DFT results

HSE06 run on InS (space group Pnnm, No. 58), biaxially strained by -2.4% in the (100) plane (remark: doubtful: the result may owe much to the strain of another method's geometry) finished: calculated minimum direct band gap = 2.754 eV; vs measured: unstrained InS (Pnnm): smallest direct gap = 2.44 eV (single crystal, 300 K, optical measurements)
HSE06 run on Sc2InGaN4 (space group R-3m, No. 166) finished: calculated minimum direct band gap = 3.518 eV
HISS run on Ti2Se3 (space group R-3c) (remark: doubtful) finished: calculated minimum direct band gap = 1.595 eV
r²SCAN run on NaCaLuH6 (space group P-6) finished: calculated minimum direct band gap = 4.095 eV
r²SCAN run on BaAs2Bi (space group C2/m) finished: calculated minimum direct band gap = 0.759 eV
DSH run on Rb2TiCl6 (space group R-3, No. 148), lattice parameters set to Rb2ZrCl6 values finished: calculated minimum direct band gap = 5.769 eV
DD-r²SCANH run on Ga2AlBP4 (space group I-42m, No. 121) finished: calculated minimum direct band gap = 1.939 eV
HSE06 run on Fr2TlInI6 (space group Fm-3m, No. 225), lattice parameters set to Fr2TlInBr6 values finished: calculated minimum direct band gap = 1.888 eV